DFT results

Within r²SCAN+U, rhombohedral HgMn6O13 [R-3, rhombohedral] is found to have an atomic volume of 13 Å^3/atom.
Within r²SCANh, Fe4Sb2O9 [Pbam] is found to have a computed VBM–CBM gap of 2.9 eV.
orthorhombic Ti3NbN4 [Cmmm, orthorhombic] was studied in DFT (r2SCAN), where its theoretical density equals 6.19 g cm⁻³, its E_hull (compound itself excluded from the hull) equals 54 meV/atom, its crystal binding energy relative to isolated atoms equals 6.69 eV atom⁻¹ and its DOS at EF equals 0.42 per eV per atom.
tetragonal Na2CaOsN4 [I-42m, tetragonal] was studied in DFT (r2SCAN), where its magnetic moment per atom equals 0.0 Bohr magnetons per atom.
orthorhombic Co2FeN3 [Imm2, orthorhombic] (temperature: 1000) was studied in PET-OMat, by classical dynamics at 300 K, where its linear thermal expansion coefficient at 300 K from molecular dynamics with a universal interatomic potential equals 6.0 ppm/°C.
the cubic Re3As7(411) surface [Im-3m, cubic] was studied in r²SCAN+rVV10, where its surface formation energy equals 1.2 J/m2.
the tetragonal ScFe2Sn(100) surface [I4/mmm, tetragonal] was studied in DFT (r2SCAN), where its surface formation energy equals 1.1 J/m2.
orthorhombic SiAsS [Pnna, orthorhombic] (start: r²SCAN) was studied in GW (G0W0@r²SCAN), where its computed VBM–CBM gap equals 3.4 eV.
Within DFT (r2SCAN), tetragonal ThTiO4 [I4_1/a, tetragonal] is found to have a ΔEf of -3.7 eV atom⁻¹.
Within DFT (r2SCAN), tetragonal YCoSi [P4/nmm, tetragonal] is found to have a computed VBM–CBM gap of 0.0 eV.
Within the study of a defect in HSE06 (with r²SCAN's lattice and size correction), an As dopant on a Ge site in orthorhombic GaAlGeO5 [Pnma, orthorhombic] is found to have an ionisation energy of the As donor (E_CBM − ED) from HSE06 of 0.89 eV, a HSE06 defect acceptor level above the VBM of 3.39 eV and a deepest defect level from the nearest band edge (HSE06) of 0.89 eV.
Within r²SCAN+rVV10, monoclinic Ba5Ru2O9(O2) [C2/c, monoclinic] is found to have a shear elastic modulus of 46 GPa and a Young's modulus of 118 GPa.
Within DFT (r2SCAN), D019 Co3Pt [P63/mmc] is found to have a magnetic moment per atom of 1.5 Bohr magnetons per atom.
Within r²SCAN+rVV10, tetragonal Ag5ScIn4Se10 [I-42d, tetragonal] is found to have a magnetic moment per atom of 0.0 Bohr magnetons per atom.
Within RPBE, the monoclinic Cu2ZnSiSe2S2(100) surface [C2, monoclinic] (slab: large) is found to have a ΔE_CO* (RPBE) of -0.57 eV.
cubic NbIrZn2 [F-43m, cubic] was studied in DFT (r2SCAN), where its atomic volume equals 15 Å^3/atom.
Within DFT (r2SCAN), tetragonal CrSnSbO6 [P4_2nm, tetragonal] is found to have a compression modulus of 217 GPa.
Within DFT (r2SCAN), rhombohedral Si2O3 [R-3c, rhombohedral] (remark: with most of the surface rearranged) is found to have an average surface energy γ_avg of the Wulff particle of 1.38 J/m2, a fractional area of the dominant set of symmetry-equivalent faces on the Wulff polyhedron of 36 %, a flatness of the Wulff construction of 1, an elongation of the Wulff shape of 1, a sphericity of the Wulff shape of 0.97 and an E_f of a 5 nm nanoparticle of -2.423 eV atom⁻¹.
rhombohedral Zn3Al4O9 [R3m, rhombohedral] was studied in hybrid DFT (HSE06), where its magnetic moment per atom equals 0.0 Bohr magnetons per atom.
Within DFT (r2SCAN), the (11-3) surface of Y2CdGa3Ge [P21/m] is found to have a work function of 4.0 eV.
In the lab, GdScS3 (Pnma) shows a band gap of 2.1 eV (optical band gap). orthorhombic GdScS3 [Pnma, orthorhombic] was studied in hybrid DFT (HSE06), where its computed Eg^dir equals 1.14 eV.
rhombohedral PbSn2Te4 [R-3m, rhombohedral] was studied in r²SCAN+rVV10, where its compression modulus equals 38 GPa.
Within r²SCAN+rVV10, orthorhombic Cs2InO2 [Ibam, orthorhombic] is found to have a magnetic moment per atom of 0.0 Bohr magnetons per atom.
Within DFT (r2SCAN), B7AsO12 [P-1] is found to have a magnetic moment per atom of 0.0 Bohr magnetons per atom.
Within DFT (r2SCAN), orthorhombic Ti2Ru3O10 [Cmmm, orthorhombic] is found to have a magnetic moment per atom of 0.0 Bohr magnetons per atom.
rhombohedral TbY3Al8 [R3m, rhombohedral] was studied in DFT (r2SCAN), where its theoretical density equals 4.40 g cm⁻³, its E_hull (compound itself excluded from the hull) equals 1 meV/atom and its DOS at EF equals 0.60 per eV per atom.
Within DFT (r2SCAN), the cubic La5Y3O12(110) surface [I2_13, cubic] is found to have a surface formation energy of 1.0 J/m2.
Ba3VSe5 [I4/mcm] was studied in hybrid DFT (HSE06), where its computed Eg^dir equals 1.26 eV and its computed SOC-corrected band gap equals 1.25 eV.
monoclinic AlIrBr6 [C2, monoclinic] was studied in r²SCAN+rVV10, where its atomic volume equals 27 Å^3/atom.
the monoclinic Hf3CoSi3(100) surface [C2/m, monoclinic] was studied in DFT (r2SCAN), where its surface formation energy equals 2.3 J/m2.
Within DFT (r2SCAN), trigonal CsHf6Zr3N12 [P31m, trigonal] is found to have a shear elastic modulus of 32 GPa and a Young's modulus of 86 GPa.
cubic PbSn7Te8 [Fm-3m, cubic] was studied in r²SCAN+rVV10, for its lowest face, where its surface formation energy per unit area equals 0.34 J/m2.